- MgZr$_{3}$Pt$_{2}$AgAl$_{2}$ (space group #38): PBEsol density of states within about 0.2 eV of the Fermi energy 0.420 states/eV per atom, Hill-averaged shear modulus G$_{H}$ 57.34 GPa, E$_{VRH}$ 151.2 GPa, ν$_{H}$ 0.318, longitudinal sound velocity v$_{l}$ (polycrystalline) 4.978 km s⁻¹, polycrystalline transverse sound velocity 2.571 km s⁻¹
- Y-Ni-Li-Al compound Y$_{3}$NiLi$_{2}$Al$_{3}$ (space group #189), at the lattice parameters of Y$_{3}$NiZn$_{2}$Al$_{3}$: PBEsol bulk resistivity at room temperature 82.3 μΩ cm
- Mo-Ir compound MoIr (space group #123): RPA@r2SCAN formation enthalpy -0.31 eV/atom
- AlInWO6 (space group P312), -2% biaxial strain in the (10-10) plane: PBEsol E$_{strained}$ − E$_{unstrained}$ 10.93 meV/atom, mean biaxial stress (tension positive) -8.474 GPa
- sphalerite-type cadmium selenide, +3% uniaxial strain parallel to [111]: PBEsol on HSE06 bands + spin-orbit coupling 300 K electron mobility averaged over x, y and z 752.0 cm²/(V s), electron mobility along the stress direction at 300 K 761.1 cm²/(V s), mean electron mobility transverse to the applied stress at 300 K 747.4 cm²/(V s), isotropically averaged hole mobility (T = 300 K) 61.42 cm²/(V s), μ$_{p}$ (∥ stress, 300 K) 28.91 cm²/(V s), μ$_{p}$ (⊥ stress, avg., 300 K) 77.68 cm²/(V s); vs measured: unstrained CdSe (zincblende, F-43m): hole mobility 10 cm²/(V s) (intrinsic); unstrained CdSe (β, F-43m): electron mobility 500 cm²/(V s) (single crystal, 300 K, largest measured, nearly pure)
- Nb-Ru-Cu compound NbRu$_{2}$Cu (space group #123): LDA density of states within about 0.2 eV of the Fermi energy 1.063 states/eV per atom, mean magnitude of the group velocity on the Fermi surface 3.058 10⁵ m/s
- Ca2MgAu (space group Cmmm): HSE06 V/N 27.8 Å3/atom
- MgZn$_{2}$Sc$_{2}$O$_{6}$ (magnesium zinc scandium oxide) (space group #160), at the lattice parameters of MgZn$_{2}$In$_{2}$O$_{6}$: TASK calculated minimum direct energy gap 4.005 eV
- FrGaO$_{2}$ (francium gallium oxide) (space group #122), (001) in-plane biaxial strain of -2.4%: r2SCAN+D3(BJ)-ATM V/N 18.1 Å3/atom
- VPt (space group P4/nmm): PBEsol density of states within about 0.4 eV of the Fermi energy 0.911 states/eV per atom, max. Γ phonon freq. (computed cell) 276.8 1/cm
- Sr$_{2}$Mg$_{2}$HfScAu$_{4}$ (space group #21): HSE06 θ$_{D}$ from elastic constants 168.4 K
- Ga$_{4}$TeS$_{3}$H$_{4}$ (space group #1): HISS (remark: doubtful: it includes the strain energy of another functional's geometry) mixing enthalpy with respect to P1 GaSH and P1 GaTeH 28.59 meV/atom
- Al$_{2}$PTaO$_{8}$ (space group #65): PBEsol frequency of the lowest Γ-point optical mode (negative values denote imaginary frequencies) -126.2 1/cm, average high-frequency dielectric constant 4.366, long-wavelength index of refraction (isotropic average) 2.090
- Mg-Au-Ag compound Mg$_{3}$AuAg$_{2}$ (space group #123): HSE06 density of states within about 0.2 eV of the Fermi energy 0.267 states/eV per atom
- MgZnSeTe (space group #9): r²SCAN electron effective mass 0.17 m_0
- ordered Sr$_{0.5}$Ca$_{0.5}$O$_{2}$ (space group #5), (001) biaxial strain, ε$_{∥}$ = +3%, ε$_{⊥}$ = 0: PET-OMat-S (machine-learned potential) frequency of the lowest Γ-point optical mode (negative values denote imaginary frequencies) 116.7 1/cm
- CdPbSe$_{2}$ (cadmium lead selenide) (space group #123): r²SCAN frequency of the lowest Γ-point optical mode (negative values denote imaginary frequencies) 20.70 1/cm
- Mg$_{5}$Sn$_{3}$Se$_{8}$ (magnesium tin selenide) (space group #166): r²SCAN formation enthalpy -1.00 eV/atom
- silver indium sulfide (space group #115): CAM-B3LYP V/N 24.9 Å3/atom; vs measured: AgInS2 (R-3m): volume 19.76 Å³/atom (diffraction)
- BaSr$_{2}$Lu$_{4}$O$_{9}$ (barium strontium lutetium oxide) (space group #146): PBEsol V/N 15.3 Å3/atom
- YSeO (space group #64): SevenNet-l3i5 (machine-learned potential) Hill-averaged shear modulus G$_{H}$ 38.84 GPa, E$_{VRH}$ 100.6 GPa, ν$_{H}$ 0.294, longitudinal sound velocity v$_{l}$ (polycrystalline) 4.915 km s⁻¹, polycrystalline transverse sound velocity 2.653 km s⁻¹, θ$_{D}$ from elastic constants 333.7 K
- anti-rutile dititanium nitride, +1.5% uniaxial strain parallel to [110]: WC density of states within about 0.2 eV of the Fermi energy 0.497 states/eV per atom
- Hf-Pt-Pd compound HfPtPd$_{2}$ (space group #139): MACE-MPA-0 (machine-learned potential) V/N 16.5 Å3/atom
- Zr$_{2}$VC$_{3}$ (zirconium vanadium carbide) (space group #71): MS-B86bl V/N 11.7 Å3/atom